Al$_2$Se$_3$ [Pna2$_1$, No. 33] by DFT (r2SCAN) => harmonic mean of the directional hole effective masses 0.400 m_0
AlB2-type CrB2 [P6/mmm], +0.5% uniaxial strain along [0001] by DFT (LDA) => D(E) averaged from about 0.4 eV below to about 0.4 eV above E$_F$ 0.667 states/eV per atom, highest spin magnetic moment among all atomic sites 1.408 μB [expt.: unstrained CrB2 (hexagonal C32 (AlB2-type), P6/mmm): ordered moment = 0.5 μB (single crystal, for Cr, neutron scattering)]
In$_4$NP$_2$As [P3m1, No. 156] by PET-MAD-S 1.6 (machine-learned potential) => average volume per atom 23.6 Å3/atom
Ba$_2$ZrSnO$_6$ [P4/mmm, No. 123] by DFT (r2SCAN) => CBM effective mass 0.33 m_0
Au$_7$AgCoSn$_3$ [Imm2, No. 44] by optB88-vdW (remark: doubtful: it includes the strain energy of another functional's geometry) => ΔH$_f$ 0.02 eV atom⁻¹
V$_5$Pt$_7$ [C2/m, No. 12] by DFT-PBEsol => ⟨d$_{NN}$⟩ (Pt site, 12-fold coordination) 2.711 Å
YUO$_4$ [P4/mmm, No. 123], biaxially strained by +2.4% in the (001) plane, cell otherwise fixed by MGGAC (remark: doubtful) => D(E) averaged from about 0.2 eV below to about 0.2 eV above E$_F$ 0.157 states/eV per atom, spin polarization near E$_F$ 100 %
MgCdHgSe3 [C2221] by DFT-PBEsol => harmonic mean of the directional hole effective masses 0.185 m_0, Hill shear modulus 14.77 GPa, E$_{VRH}$ 40.32 GPa, Poisson's ratio (Hill) 0.365, v$_L$ (polycrystal) 3.486 km/s
VMo5N3 [P3m1] by r2SCAN+SOC => average volume per atom 11.7 Å3/atom
PoBiBr [P3m1, No. 156], uniaxial strain ε = +3% along [11$\bar{2}$0] by r2SCAN+D3(BJ) => CBM effective mass 0.14 m_0
C$_{14}$H$_{16}$Cu$_2$N$_8$S$_4$ [P$\bar{1}$, No. 2] by HLE16 => highest spin magnetic moment among all atomic sites 0.329 μB
MgRuCo2C [P4/mmm], +1.5% biaxial strain in the (001) plane by DFT-PBEsol => out-of-plane strain ε$_⊥$ for the (001) orientation -0.601 %
CdS [R3m] by sX-LDA => calculated E$_{gap}$ 1.75 eV [expt.: CdS (hexagonal, P63mc): band gap = 2.42 eV]
In3Ga2P4As [I-4m2] by DFT-PBEsol => ΔH$_f$ -0.25 eV atom⁻¹
Ge$_4$STe$_3$ [R3m, No. 160] by MACE-MPA-0 (machine-learned potential) => elastic tensor component C$_{44}$ 20.39 GPa, Poisson's ratio (Hill) 0.294, v$_L$ (polycrystal) 3.119 km/s, aggregate shear-wave velocity V$_S$ 1.684 km/s, elastic Debye temperature θ$_D$ 187.3 K
Ni$_5$Mn$_2$Sb [I4/mmm, No. 139] by DFT (r2SCAN) => aggregate shear-wave velocity V$_S$ 3.045 km/s, elastic Debye temperature θ$_D$ 439.1 K
delafossite AgAlO$_2$ [R$\bar{3}$m, No. 166] by DSH => calculated lowest direct band-gap energy E$_{dir}$ 5.022 eV, median photon energy hν for optical transitions 7.332 eV
Zn4SSe2Te [R3m] by DFT-PBEsol => CBM effective mass 0.09 m_0
NaInAs [C2/m, No. 12], (001) biaxial strain, ε = +1% by PET-MAD-S 1.6 (machine-learned potential) => average volume per atom 25.2 Å3/atom
PdIn$_2$Br$_4$Cl$_2$ [I4/mmm, No. 139], uniaxial strain ε = -0.5% along [001] by DFT-PBEsol => average volume per atom 26.5 Å3/atom
HfSSe [P2, No. 3] by rev-vdW-DF2 (remark: doubtful: it relaxed to a cell whose proportions differ from the given one's by over 8%) => average volume per atom 29.0 Å3/atom
MgAu2Ga [Fm-3m], +2.4% biaxial strain in the (001) plane by DFT (r2SCAN) => D(E) averaged from about 0.2 eV below to about 0.2 eV above E$_F$ 0.270 states/eV per atom
Co$_5$Ga$_4$Al [P4/mmm, No. 123], uniaxial strain ε = -1.5% along [110] by DFT-PBEsol => strain energy E$_s$ 1.729 meV atom⁻¹, longitudinal stress in uniaxial tension (+) or compression (−) -3.077 GPa
V$_4$AlSn [I422, No. 97] by hybrid DFT (HSE06) => elastic tensor component C$_{33}$ 298.2 GPa, elastic tensor component C$_{44}$ 71.86 GPa, Poisson's ratio (Hill) 0.337, v$_L$ (polycrystal) 5.654 km/s, aggregate shear-wave velocity V$_S$ 2.801 km/s, elastic Debye temperature θ$_D$ 374.5 K
LaCrH6 [R-3m] by PBEsol+DMFT (remark: not the ground state) => maximum dynamically screened moment of a d shell in the paramagnetic state 3.179 μB, largest instantaneous d-shell moment m$_{inst}$ 3.373 μB
Cs2U2O7 [C2/m], +0.75% biaxial strain in the (001) plane by DFT (r2SCAN) => largest O–ligand distance in the first coordination shell 2.336 Å, out-of-plane strain ε$_⊥$ for the (001) orientation -0.717 %
KBa$_2$O$_6$Cl [R$\bar{3}$m, No. 166] by hybrid DFT (HSE06) => calculated E$_{gap}$ 3.96 eV
SrPbV2O8 [P-3] by DFT-PBEsol (remark: doubtful) => harmonic mean of the directional hole effective masses 2.240 m_0
SrHfTeO$_6$ [P312, No. 149] by DFT-PBEsol => elastic tensor component C$_{33}$ 94.20 GPa, elastic tensor component C$_{44}$ 38.87 GPa, Poisson's ratio (Hill) 0.298, v$_L$ (polycrystal) 4.991 km/s, aggregate shear-wave velocity V$_S$ 2.679 km/s, elastic Debye temperature θ$_D$ 363.9 K
Fe$_4$Co$_4$N [I4/mmm, No. 139] by DFT-PBEsol => D(E) averaged from about 0.2 eV below to about 0.2 eV above E$_F$ 1.018 states/eV per atom, spin polarization near E$_F$ -53.44 %, highest spin magnetic moment among all atomic sites 2.427 μB
Al$_5$B$_2$N$_5$P$_2$ [R3m, No. 160] by r2SCAN+rVV10 => D(E) averaged from about 0.4 eV below to about 0.4 eV above E$_F$ 0.246 states/eV per atom
Pb3Sn2CdTe6 [C2/m] by DFT (r2SCAN) => calculated lowest direct band-gap energy E$_{dir}$ 0.813 eV